{"formula": "Na2HI", "sg": "P4/mmm", "xc": "DFT (PBEsol)", "atomic volume [Å³ per atom]": 27.0}
{"formula": "Sr3Ca5Ni2S12", "sg": "R32", "xc": "DFT (PBEsol)", "atomic volume [Å³ per atom]": 21.2}
{"formula": "CaSbNO2", "sg": "I4/mcm", "xc": "sX-LDA", "atomic volume [Å³ per atom]": 11.3}
{"formula": "Ga8In4AsPSb10", "sg": "Cm", "xc": "r2SCAN meta-GGA", "atomic volume [Å³ per atom]": 29.7}
{"formula": "MnGa2Al6", "sg": "P-62m", "xc": "HSE06 hybrid DFT", "atomic volume [Å³ per atom]": 15.5}
{"formula": "NdRh6Ge4", "sg": "P-6m2", "case": "at 16 GPa", "xc": "r2SCAN meta-GGA", "atomic volume [Å³ per atom]": 14.6}
{"formula": "Sc2Hf2CoIrCu2", "sg": "P-4m2", "xc": "DFT (PBEsol)", "atomic volume [Å³ per atom]": 16.1}
{"formula": "Hf6ScGaN", "sg": "F-43m", "xc": "r2SCAN meta-GGA", "atomic volume [Å³ per atom]": 19.2}
{"formula": "Cd5HgS3Te3", "sg": "Cm", "case": "+0.8% biaxial strain in the (001) plane", "xc": "DFT (PBEsol)", "atomic volume [Å³ per atom]": 29.5}
{"formula": "Ag6AlSn3", "sg": "Cm", "xc": "r2SCAN meta-GGA", "atomic volume [Å³ per atom]": 20.3}
{"formula": "In3AlP3Sb", "sg": "Pm", "xc": "PET-OMAD-S (machine-learned potential)", "atomic volume [Å³ per atom]": 26.1}
{"formula": "RbCdSbCl6", "sg": "P312", "case": "(0001) in-plane biaxial strain of -1.2%", "xc": "MACE-MPA-0 (machine-learned potential)", "atomic volume [Å³ per atom]": 34.8}
{"formula": "Ag3Sn", "sg": "Imm2", "xc": "r2SCAN meta-GGA", "atomic volume [Å³ per atom]": 19.0, "lab value": "Ag3Sn (Pmmn): volume 18.49 Å³/atom (diffraction)"}
{"formula": "MoRu5CoAl5", "sg": "I-4m2", "xc": "PET-OMat-S (machine-learned potential)", "atomic volume [Å³ per atom]": 13.5}
{"formula": "Pd6SbTe2", "sg": "I4mm", "case": "at 10 GPa", "xc": "HISS", "atomic volume [Å³ per atom]": 17.5}
{"formula": "BiTl2FeO6", "sg": "R3", "xc": "DFT (PBEsol)", "remark": "not the ground state", "atomic volume [Å³ per atom]": 13.6}